Calculated properties

When unstrained Cu (Fm-3m) is measured, the volume is 11.81 Å³/atom (diffraction). When 4H-Cu in P63/mmc (+0.5% uniaxial strain along [11-20]) is calculated with PBEsol, the atomic volume is 11.3 Å3/atom.

We ran PBEsol on CdMnTe$_2$ (cadmium manganese telluride) in Cm, monoclinic (uniaxial strain ε = +0.75% along [010]) and found that its atomic volume is 31.5 Å3/atom.

When HfZrCl8 in P2 (-0.75% biaxial strain in the (001) plane) is calculated with PBE+D3(BJ), the atomic volume is 27.1 Å3/atom.

We ran PBEsol on Sc2In3AlN6 in Pmm2 (at 4 GPa) and found that its atomic volume is 11.3 Å3/atom.

In the lab, TlCl (Pm-3m) shows a volume of 29.68 Å³/atom (diffraction). When thallium chloride in Fm-3m, cubic is calculated with LDA, the atomic volume is 30.2 Å3/atom.

When MgLu (Pm-3m) is measured, the volume is 25.33 Å³/atom (diffraction). When B2 MgLu is calculated with PBE, the atomic volume is 25.6 Å3/atom.

We ran r2SCAN on SiGe in Cm (+1.6% biaxial strain in the (010) plane) and found that its atomic volume is 22.0 Å3/atom.

When Ba$_4$Zr$_3$VO$_{12}$ (barium zirconium vanadium oxide) in P4/mmm, tetragonal is calculated with PBE+U, the atomic volume is 14.6 Å3/atom.

We ran SevenNet-l3i5 (machine-learned potential) on Sc$_2$PbSnO$_6$ (scandium lead tin oxide) in R-3, rhombohedral and found that its atomic volume is 14.6 Å3/atom.

We ran r2SCAN on Al$_2$BN$_3$ in P6$_3$mc, hexagonal (under 4 GPa pressure) and found that its atomic volume is 8.8 Å3/atom.

In the lab, unstrained PtSe2 (P-3m1) shows a volume of 20.18 Å³/atom (diffraction). We ran PBE+D3(BJ) on 1T-PtSe2 in P-3m1 (-1% biaxial strain in the (0001) plane) and found that its atomic volume is 19.6 Å3/atom.

When Sr2RhO4 in I4/mmm is calculated with PBE, the atomic volume is 14.0 Å3/atom.

As measured, unstrained PbSb2O6 (P-31m) has a volume of 14.54 Å³/atom (diffraction). When rosiaite-type lead metaantimonate ((10-10) plane strained biaxially by +1.6%) is calculated with r2SCAN, the atomic volume is 15.0 Å3/atom.

When HfTi2N3 in C2/m (C2/m order) is calculated with PBE, the atomic volume is 10.4 Å3/atom.

When ordered Cd$_{0.25}$Zn$_{0.75}$S in P3m1, trigonal is calculated with PET-OMAD-S (machine-learned potential), the atomic volume is 20.5 Å3/atom.

When titanium orthosilicate in Cmmm, orthorhombic ((001) plane strained biaxially by +1%) is calculated with rigid-ion Morse (force field), the atomic volume is 9.5 Å3/atom.

We ran PBE on ordered PbS$_{0.5}$Se$_{0.5}$ in P4/mmm, tetragonal (under 2 GPa pressure) and found that its atomic volume is 27.6 Å3/atom.

We ran MACE-MPA-0 (machine-learned potential) on LaYN$_2$ (lanthanum yttrium nitride) in P4/mmm, tetragonal and found that its atomic volume is 16.9 Å3/atom.

When Zr$_2$AlN MAX phase is calculated with PBE, the atomic volume is 16.7 Å3/atom.

Experiment gives unstrained Bi2Te3 (R-3m) a volume of 33.87 Å³/atom (diffraction). When bismuth telluride in R-3m, rhombohedral ((0001) plane strained biaxially by +0.8%) is calculated with GFN1-xTB (tight binding), the atomic volume is 30.4 Å3/atom.

When CoAg2Cu5 in P3m1 is calculated with WC, the atomic volume is 12.8 Å3/atom.

Experimentally, unstrained InGaO3 (P63/mmc) has a volume of 11.42 Å³/atom (diffraction). When hexagonal InGaO3 in P63/mmc (-2% biaxial strain in the (0001) plane) is calculated with PBEsol, the atomic volume is 11.3 Å3/atom.

When ordered Mg$_{0.5}$Zn$_{0.5}$Te in R-3m, rhombohedral is calculated with CHGNet 0.3.0 (machine-learned potential), the atomic volume is 25.5 Å3/atom.

When Cd$_3$Hg$_2$Zn$_2$Te$_7$ (cadmium mercury zinc telluride) in R3m, rhombohedral ((0001) plane strained biaxially by +1.5%) is calculated with Stillinger-Weber (force field), the atomic volume is 32.7 Å3/atom.